Simulation summary

Compound  Symmetry  System  lab value  Functional  Cell volume per atom [Å^3/atom]
antiperovskite ZnCCo$_{3}$  -  -  -  DFT (PBE)  10
strontium calcium nitride (SrCaN)  P2/c  superlattice with a 2 + 2 repeat  -  DFT (r2SCAN)  27
intermetallic VW  P4/mmm  superlattice with a 3 + 3 repeat  -  PET-OMat-S (machine-learned potential)  15
hafnium niobium carbide (HfNbC$_{2}$)  P$\bar{6}$m2  -  -  DFT (PBE)  14
intermetallic LiMg  P$\bar{3}$m1  superlattice with a 4 + 4 repeat  -  PET-OMAD-S (machine-learned potential)  21
In$_{2}$Al$_{2}$P$_{2}$BiSb  Pc  superlattice with a 2 + 2 repeat  -  DFT (PBE)  27
SrSeS  Cmmm  superlattice with a 1 + 1 repeat  -  MACE-MPA-0 (machine-learned potential)  29
hafnium zirconium titanium silicide (HfZrTi$_{2}$Si$_{4}$)  P$\bar{1}$  superlattice with a 2 + 2 repeat  -  DFT (r2SCAN)  16
titanium palladium nickel silicide (TiPd$_{2}$NiSi$_{4}$)  Pm  -  -  MACE-MPA-0 (machine-learned potential)  14
BaSrHfZrO$_{6}$  P4/mmm  superlattice with a 2 + 2 repeat  -  PET-OMat-S (machine-learned potential)  15
In$_{6}$AsPSb$_{4}$  P3m1  superlattice with a 2 + 2 repeat  -  DFT (PBEsol)  32
intermetallic Fe$_{2}$Co$_{2}$NiPt  P4mm  superlattice with a 2 + 2 repeat  -  DFT (PBEsol)  12
PbSnSeTe  R3m  -  -  MACE-MPA-0 (machine-learned potential)  32
HfZrTaNbSe8  Pm  2 + 2 superlattice  -  r²SCAN+D3(BJ)  23
bismuth scandium oxide (BiScO$_{3}$)  R3m  -  BiScO3 (C2): volume 13.73 Å³/atom (diffraction)  MACE-MPA-0+D3(BJ) (machine-learned potential)  15
ordered CdTe₀.₂₅S₀.₂₅Se₀.₅  #156  (1+1) SL  -  Stillinger-Weber (force field)  28